DFT results

Compound, Symmetry, Case, Method, Result, experiment
Li4CdGe2TeSe6, C2, -, HSE, calculated energy band gap 2.62 eV, -
Hf15 O32 W1, P1, -, HSE, calculated energy band gap 2.70 eV, -
B1 N3 Ti6, P2₁/m, -, r²SCAN, density 4.96 g cm⁻³; signed distance to the hull of all other phases (positive above) 97 meV per atom; crystal binding energy relative to isolated atoms 6.22 eV/atom; D(E_F) 0.48 per eV per atom, -
Fe1 Ga5, I4/mcm, -, r²SCAN, bulk modulus 83 GPa, -
Al2 Cu1 F15 In2, R-3c, -, HSE, calculated E_g^dir 4.15 eV; calculated fundamental gap including spin–orbit effects 4.09 eV, -
Fe1 Sc1, Pm-3m, -, r²SCAN, cell volume per atom 17.0 Å³ per atom, -
Al3 Mn1 Ni2, P-3m1, -, r²SCAN, cell volume per atom 12.6 Å³ per atom, -
E-phase TiNiSi, -, -, r²SCAN, average formation energy E_f for a vacancy set 2.48 eV, -
As2 Ga4 O9, P2/m, -, r²SCAN, ΔE_f -1.77 eV/atom, -
Mg1 O8 V4 (1 1 0) surface, Imm2, -, the study of adsorption in HSE06+D4 (starting from r²SCAN's structures), adsorption energy E_ads of OH calculated using HSE06 with the D4 dispersion correction 0.13 eV, -
Be7 Hg1 Te8, C2, H interstitial, "r²SCAN, against HSE06's band edges", donor CTL below the CB minimum 1.58 eV; distance of the deepest charge transition level from the closer band edge 0.82 eV; defect acceptor level above the valence band edge 0.82 eV; defect formation energy of interstitial hydrogen in the +1 charge state for E_F at the top of the valence band 1.23 eV, -
Ag1 In1 S4 Zn2, Pmn2₁, Na atom occupying a Zn lattice site, "the study of a defect (r²SCAN, against HSE06's band edges, with one trapped carrier's self-interaction removed)", defect formation energy at mid-gap under the most favorable growth conditions 0.61 eV, -
half-Heusler TaCoSn (1 1 0) surface, -, NM calculation, GGA-PBEsol, γ_surf 2.50 J/m^2, -
O47 Rh1 Zr24, P1, neutral vacancy on the O sublattice, GGA-PBEsol, net moment change per monovacancy (ΔM_vac) -2 μ_B, -
BeCHF₂ (0001) surface, P-3m1, -, r²SCAN+rVV10, ionization energy 4.75 eV, -
Lu3Zr3Ni2, Amm2, -, r²SCAN, shear modulus 25 GPa; elastic modulus (E) 68 GPa, -
Al3 Cs1 Ge1 Ir4 (0 0 1) surface, P4/nmm, -, r²SCAN+rVV10, γ_surf 0.13 J/m^2, -
Gd8 H3 K8 N3 O13 (10-11) surface, R-3m, -, r²SCAN, γ_surf 0.50 J/m^2, -
Bi1 O2 Y2, P-3m1, -, r²SCAN, cell volume per atom 19.5 Å³ per atom, -
double perovskite Ba₂MgMoO₆, -, -, r²SCAN, ΔE_f -2.90 eV/atom, -
Gd2 Os1, I4/mmm, -, r²SCAN+rVV10, calculated energy band gap 0.00 eV, -
K2MgIr8Al5Ge2, I4/mmm, -, r²SCAN+rVV10, magnetic moment per atom 0.00 μ_B/atom, -
Hf1 O4 Th1 (1 1 -1) surface, P2/c, against: InP, "HSE06, as a correction to r²SCAN", HSE06-calculated ionization energy (IE) 7.66 eV; HSE06 electron affinity 1.32 eV, -
Ir1 O47 Zr24, P1, -, r²SCAN, density 6.04 g cm⁻³; signed distance to the hull of all other phases (positive above) 72 meV per atom; crystal binding energy relative to isolated atoms 7.46 eV/atom, -
Sb1 Sc1 Ti1, P6₃/mmc, -, r²SCAN+rVV10, bulk modulus 84 GPa, -
Ca1 Mg7 O8, Fm-3m, -, r²SCAN, shear modulus 120 GPa; elastic modulus (E) 288 GPa, -
ordered W₀.₇₅Mo₀.₂₅C, P-6m2, -, r²SCAN, bulk modulus 395 GPa, -
SmMgSn, I4/mmm, -, r²SCAN, density 6.11 g cm⁻³; signed distance to the hull of all other phases (positive above) -61 meV per atom; D(E_F) 0.37 per eV per atom, -
Mo1 N18 Ta35 (2 0 -1) surface, Cm, -, r²SCAN, γ_surf 2.74 J/m^2, -
In1 N1 Sc2 (20-21) surface, P6₃/mmc, -, GGA-PBEsol, γ_surf 1.38 J/m^2, -
Na2Zn2O3, P43212, -, r²SCAN, cell volume per atom 12.7 Å³ per atom, Na2Zn2O3 (P21/c): volume 12.91 Å³/atom (diffraction)
Hf1 Ir4 O24 Sr8 Ta3, P-1, -, r²SCAN, ΔE_f -2.69 eV/atom, -